First-principles data

Experimentally, unstrained GeO2 (P42/mnm) has a volume of 9.26 Å³/atom (diffraction). r²SCAN predicts that α-cristobalite germanium(IV) oxide [No. 92] (+2% strain applied along the [100] axis) has a volume of 14.9 Å³ per atom.
HLE17 gives LaYO3 [Pm-3m] a reflectance at 589 nm of 15.69 %, a real part of the complex refractive index at 589 nm of 1.861, an absorption index k at 589 nm of 0.803, a real part of the complex refractive index at 193 nm of 1.794 and an absorption index k at 193 nm of 1.262.
MS2 gives TaMo2Si2C5 [P3m1] (remark: doubtful: it includes the strain energy of another functional's geometry) a formation energy from the elements of 0.36 eV atom⁻¹.
rev-vdW-DF2 gives InSeF [No. 12] a lowest zone-centre optic mode frequency (negative when imaginary) of 62.56 1/cm.
rVV10 gives SrCoSb [No. 194] (remark: doubtful: it includes the strain energy of another functional's geometry) a formation energy from the elements of -0.33 eV atom⁻¹.
SevenNet-0 (machine-learned potential) predicts that Sr₂Cu₂BiSb [No. 115] (in the unit cell of Ca₂Cu₂BiSb) has a VRH shear modulus G of 17.65 GPa, a Young's modulus (Voigt–Reuss–Hill average) of 48.75 GPa, a stiffness matrix element C11 of 92.33 GPa, a stiffness matrix element C12 of 71.45 GPa, a stiffness matrix element C13 of 41.16 GPa and a stiffness matrix element C33 of 120.9 GPa.
HSE06 predicts that NiAl2B2 [P4/mbm] has a calculated band gap of 0.00 eV.
SOGGA predicts that LaNiO3 [Imma] (-4.5% biaxial strain in the (001) plane) has a DOS near EF (about ±0.2 eV) of 0.278 states/eV per atom, an E(ε) − E(0) of 44.93 meV/atom and a mean in-plane stress σ∥ (positive = tensile) of -15.64 GPa.
PBEsol gives SrAl₂ZrO₆ [No. 155] a calculated band gap of 3.57 eV.
HSE06 gives In₆TaVO₈ [No. 25] (+1.6% biaxial strain in (001), no Poisson relaxation) a calculated min. direct gap of 2.432 eV, an E(ε) − E(0) of 1.822 meV/atom and a mean in-plane stress σ∥ (positive = tensile) of 1.173 GPa.
HSE12 gives manganese mononitride [No. 139] ((001) biaxial strain, ε = -1%) a magnetic moment of 0.00 μB per atom.
SevenNet-0 (machine-learned potential) gives Ir₂AgRu₄ [No. 44] (remark: doubtful: it relaxed to a cell whose proportions differ from the given one's by over 8%) a formation energy from the elements of 0.18 eV atom⁻¹.
r2SCAN+D4 gives C2N2Te3 [Pnma] (remark: doubtful) a hole effective mass (harmonic mean over directions) of 0.847 m0.
HSE06 gives Ga₈Pb [No. 139] (in the unit cell of Al₈Pb) a calculated band gap of 0.00 eV.
LDA predicts that Sc₂Ag₂Cu₂CdIn [No. 115] has a DOS near EF (about ±0.2 eV) of 0.504 states/eV per atom.
ωB97X predicts that Sr2Ca2Bi2Se [I4/mmm] (at 4 GPa) has a calculated band gap of 4.73 eV.
PBEsol predicts that TaPt [No. 221] has a DOS near EF (about ±0.2 eV) of 1.335 states/eV per atom and a Fermi-surface average of vF of 4.567 10⁵ m/s.
PET-OMat-S (machine-learned potential) predicts that ordered Hf₂.₅Zr₀.₅Rh₂ [No. 123] (remark: without LO-TO splitting) has a highest-frequency Γ mode without LO–TO splitting of 179 1/cm.
r²SCAN predicts that Hf2PtSi2 [C2/m] has a mass per unit volume of 12.16 g/cm3, a nearest-neighbor distance averaged over all atoms of 2.523 Å, a cell parameter a of 10.10 Å, a cell length b of 3.937 Å, a unit-cell parameter c of 9.451 Å and a lattice parameter β (conventional cell) of 117.8 degrees.
PBEsol predicts that AgFe₂SbTe₄ [No. 39] ((001) biaxial strain, ε = +1.2%) has a magnetic moment of 0.03 μB per atom.
GW (G0W0@PBEsol) predicts that C₅H₁₂N₂S [No. 14] (external pressure of 1 GPa) has a calculated min. direct gap of 6.406 eV.
r²SCAN predicts that PdCu₂Al₃ [No. 123] ((001) biaxial strain, ε = +0.8%) has a volume of 13.5 Å³ per atom.
optPBE-vdW predicts that SbTeSe₄ [No. 12] (remark: doubtful: it includes the strain energy of another functional's geometry) has a relative energy vs. P2/m ordering of -0.595 meV/atom.
r2SCAN+D3(BJ) predicts that Ag₂CdSiSe₃Te [No. 8] (remark: doubtful: it includes the strain energy of another functional's geometry) has a formation energy from the elements of -0.34 eV atom⁻¹.
PBEsol predicts that Ba₂CdS₃ [No. 62] (shear strain of +3.6% between the [100] and [001] directions) has a calculated band gap of 2.07 eV.
PET-OMat-S (machine-learned potential) predicts that Ce₂MoO₆ [No. 121] has a lowest zone-centre optic mode frequency (negative when imaginary) of 62.24 1/cm.
N12 predicts that TiTaO4 [P21/c] (remark: doubtful: it includes the strain energy of another functional's geometry) has a formation energy from the elements of -2.80 eV atom⁻¹.
PBEsol gives Ta₃TiCr₂Pt₂ [No. 107] a formation energy from the elements of -0.35 eV atom⁻¹.
HSE06+D3 predicts that C₅H₉NO₆S [No. 2] (-1.5% strain applied along the [001] axis) has a calculated band gap of 4.49 eV.
HSE06 gives B₂Sb₄N₃P₃ [No. 156] a calculated band gap of 0.00 eV.
In the lab, unstrained ZnO (phase not stated) shows an electron mass of 0.24 m_e (single crystal, bare mass, above LO phonon frequency, Faraday effect). LDA predicts that zinc monoxide [No. 156] (+1.2% strain applied along the [11-20] axis) has an average electron effective mass of 0.15 m0.
PBEsol gives CoAu₂Ga₂ [No. 156] a DOS near EF (about ±0.2 eV) of 0.688 states/eV per atom, a spin polarisation near the Fermi level of -33.51 %, a VRH shear modulus G of 26.36 GPa, a Young's modulus (Voigt–Reuss–Hill average) of 74.17 GPa, a stiffness matrix element C11 of 165.4 GPa and a stiffness matrix element C12 of 113.4 GPa.